Computed values

Within PBE0@PBE, lead dibromide [No. 64] (remark: doubtful: a label or description may not fit the structure that was computed) is found to have a calculated energy band gap of 4.0 eV. Experiment gives PbBr2 (Pnma) a band gap of 4.1 eV (8 K, two-photon excitation spectroscopy). ZnMg$_{5}$O$_{6}$ [No. 187] was studied in r²SCAN+D4, where its CBM effective mass equals 0.38 mₑ.